Calculated properties

Compound, Symmetry, System, Method, Remark, Result, experiment
orthorhombic PtSi, Pnma, "neutral Si-on-Pt antisite, 32-atom cell, Si-rich", DFT-PBE, -, ΔEf 1.69 eV, -
vacancy-ordered double perovskite Rb2HfCl6, Fm-3m, -, DFT (LDA), doubtful: it includes the strain energy of another functional's geometry, formation energy per atom -2.14 eV/atom, -
MoSe8W3, -, 2D sheet, GFN1-xTB (tight binding), doubtful: the cell and its end members may not have kept one structure, enthalpy of mixing from the two-dimensional end members MoSe2 and WSe2 of the same structure type 0.270 meV/atom, -
SnSiO4, Cmmm, "neutral Li interstitial, 24-atom cell, from the pure elements", PBE+D3, doubtful: it includes the strain energy of another functional's geometry, ΔEf 0.51 eV, -
CdPb2S2Se, P3m1, "neutral vacant S site (next to 3 Cd and 3 Pb), 24-atom cell, from the pure elements", DFT (r2SCAN), doubtful: it includes the strain energy of another functional's geometry, ΔEf 2.77 eV, -
wurtzite ZnSe, P63mc, "(10-10) surface, 14.0 Å film", DFT-PBEsol, doubtful: it includes the strain energy of another functional's geometry, surface energy per unit area 0.36 J m-2, "ZnSe (F-43m): surface energy = 0.6 J/m² ((110) face, fracture energy, fracture experiments)"
ScTaO4, Cmmm, "neutral Sc-on-Ta antisite, under -1.6% of biaxial strain in the (001) plane ({001} on the underlying tetragonal axes), 24-atom cell", DFT-PBE, "doubtful: the moment doesn't fit the electron count, so bands are partly filled on this k-mesh", net μ_spin per cell 0.936 Bohr magnetons; maximum site-projected spin moment 0.222 Bohr magnetons, -
CsH2NaO2, Pm, "neutral Na interstitial, 48-atom cell", DFT-PBE, doubtful, net μ_spin per cell 0.167 Bohr magnetons; maximum site-projected spin moment 0.003 Bohr magnetons, -
MoSeTe, P-6m2, "Cl substituting for Se, 1 in 8", DFT-PBE, doubtful: it includes the strain energy of another functional's geometry, substitution energy 0.82 eV, -
CoNiSi(1 1 0) surface, F-43m, 5.7 Å film, DFT-PBEsol, -, workfunction 4.44 eV, -
1T-tin diselenide, P-3m1, "2D sheet, 1 layer", PBE+D3, -, ionization potential 5.96 eV, -
beta-gallium selenide, P6_3/mmc, "As replacing Se, 1 in 16", PBE+D3(BJ), doubtful, net μ_spin per cell 0.207 Bohr magnetons; maximum site-projected spin moment 0.024 Bohr magnetons, -
Ge2SeSnTe2, P3m1, "S replacing Te (3-fold site), 1 in 8", revTPSS, doubtful: it includes the strain energy of another functional's geometry, substitution energy -0.14 eV, -
wurtzite CdTe, P63mc, "(10-10) surface, 4.0 Å film", r2SCAN+D4, -, calculated VBM–CBM gap 2.14 eV, "CdTe (P63mc): band gap = 1.47 eV (film, UV-Vis absorption)"
Bi2O2S (bismuth oxysulfide), P-3m1, "neutral Bi interstitial, 30-atom cell, from the pure elements", revPBE+D3(BJ), doubtful: it includes the strain energy of another functional's geometry, ΔEf 4.17 eV, -
AlAs3GaIn, Cm, "neutral vacant As site (next to 2 Al and 2 In), 36-atom cell, from the pure elements", r2SCAN+D3(BJ)-ATM, -, ΔEf 3.30 eV, -
rock-salt tantalum carbide, Fm-3m, "neutral vacant C site, 32-atom cell", DFT (r2SCAN), -, density of states within about 0.4 eV of the Fermi energy 0.305 states/eV per atom, -
AlS (aluminum monosulfide), -, "Sn replacing Al in a sheet, 1 in 18", hybrid DFT (HSE06), doubtful, ionization potential 4.09 eV, -
orthorhombic-I hafnia(0 0 1) surface, -, 15.1 Å film, SevenNet-0 (machine-learned potential), -, surface energy per unit area 1.49 J m-2, -
B2SiV5, Fmmm, "C replacing B, 1 in 8", DFT-PBEsol, -, substitution energy 0.34 eV, -
MgTe (magnesium telluride), P6_3mc, "(10-10) face, 7.9 Å film", HSE06@PBE, -, calculated VBM–CBM gap 2.84 eV, "bulk MgTe (zincblende, F-43m): band gap = 3.4 eV (direct, low temperature)"
Cd2MgTe4Zn, P1, -, PBE0@PBE, -, calculated largest eigenvalue gap in the neighborhood of the Fermi level 2.457 eV; calculated HOMO-LUMO energy gap ΔEHL 2.457 eV, -
C2SiZr, P6_3mc, "neutral vacant C site (4-fold site), 32-atom cell", hybrid DFT (HSE06), "doubtful: the moment doesn't fit the electron count, so bands are partly filled on this k-mesh", calculated HOMO-LUMO energy gap ΔEHL 0.000 eV; net μ_spin per cell 1.5 Bohr magnetons; maximum site-projected spin moment 0.193 Bohr magnetons, -
AlIn3N4(11-20) surface, P3m1, 8.6 Å film, DFT-PBE, -, E_vac − E_CBM 4.68 eV, -